Calculated properties

ScInO3 [R3c] (at 6 GPa) was studied in HSE06, where its computed bandgap energy equals 4.63 eV.

tetragonal manganese chromite (MnCr₂O₄) [I4₁md] (biaxial ε∥ = +1.5%, (100) plane) was studied in HSEsol, where its computed bandgap energy equals 3.81 eV. In the lab, unstrained MnCr2O4 (Fd-3m) shows a band gap of 2.5 eV (single crystal, 10 K, optical conductivity onset from reflectivity).

trigonal B₃PAsSb [P3m1] was studied in HSE06@PBE, where its computed bandgap energy equals 1.08 eV.

Within LDA, YAlN2 [R-3m] is found to have a computed bandgap energy of 0.48 eV.

Within PBE+D3(BJ), tetragonal Na₂La₂SbCl₅ [I4/mmm] (pressure: 6 GPa) is found to have a computed bandgap energy of 0.00 eV.

Mg2ZnSe2S [Cmc21] was studied in HSE06@PBE, where its computed bandgap energy equals 3.49 eV.

In3GaAs4 [P-43m] (+1.6% uniaxial strain along [111]) was studied in HSE06, where its computed bandgap energy equals 0.23 eV. Experimentally, unstrained In3GaAs4 (alloy, F-43m) has a band gap of 0.57 eV (13 K, photoluminescence).

cubic BaSrHfSnO₆ [F-43m] (uniaxially strained by +1.5% along [110]) was studied in HSE06@PBE, where its computed bandgap energy equals 5.81 eV.

rhombohedral thallium bismuth sulfide (TlBiS₂) [R-3m] was studied in WC, where its computed bandgap energy equals 0.38 eV. In the lab, it shows a band gap of 0.4 eV.

Within PBEsol, trigonal Cu₂InAlSe₄ [P-3m1] is found to have a computed bandgap energy of 0.59 eV.

GeSnO4 [Cmmm] was studied in HSE06, where its computed bandgap energy equals 2.42 eV.

orthorhombic ordered Si₀.₅Sn₀.₅ [Imm2] (biaxial ε∥ = -1.2%, (001) plane) was studied in HSEsol, where its computed bandgap energy equals 0.30 eV.

monoclinic Co₂Pt₂PdNi [C2/m] was studied in WC, where its computed bandgap energy equals 0.00 eV.

hexagonal aluminum selenide (Al₂Se₃) [P6₁] was studied in r2SCAN, where its computed bandgap energy equals 2.68 eV. As measured, Al2Se3 (α) has a band gap of 3.1 eV.

MgZnAsF [P3m1] (at 6 GPa) was studied in PBE+D3(BJ)-ATM, where its computed bandgap energy equals 0.46 eV.

trigonal GeSi₂ [P3m1] (uniaxially strained by -2% along [0001]) was studied in GW (G0W0@PBE), where its computed bandgap energy equals 0.72 eV.

Within LDA, R8 germanium [R-3] (pressure: 2.5 GPa) is found to have a computed bandgap energy of 0.00 eV.

vacancy-ordered double perovskite cesium hexachlorostannate (biaxial ε∥ = -2%, (110) plane) was studied in r2SCAN, where its computed bandgap energy equals 3.07 eV. When unstrained Cs2SnCl6 (Fm-3m) is measured, the optical gap is 4.66 eV (diffuse reflectance).

Within HSE06@PBE, tetragonal lithium iodide (LiI) [I4/mmm] is found to have a computed bandgap energy of 4.87 eV. In the lab, LiI (Fm-3m) shows a band gap of 5.9 eV.

Within LDA, rutile-type silica is found to have a computed bandgap energy of 5.67 eV. As measured, it has an optical gap of 8.75 eV (single crystal, 290 K, optical absorption threshold).

Within PBE, tetragonal CaGa₂ZrO₆ [I-42m] (pressure: 5 GPa) is found to have a computed bandgap energy of 2.81 eV.

Ca2LaRuO6 [R-3] (on the lattice of Sr2LaRuO6) was studied in HSE06@PBE, where its computed bandgap energy equals 2.41 eV.

Al2GaNP2 [P3m1] was studied in HSE06, where its computed bandgap energy equals 0.18 eV.

antiperovskite Fe3RhN [Pm-3m] (-0.5% biaxial strain in the (001) plane) was studied in HSEsol, where its computed bandgap energy equals 0.00 eV.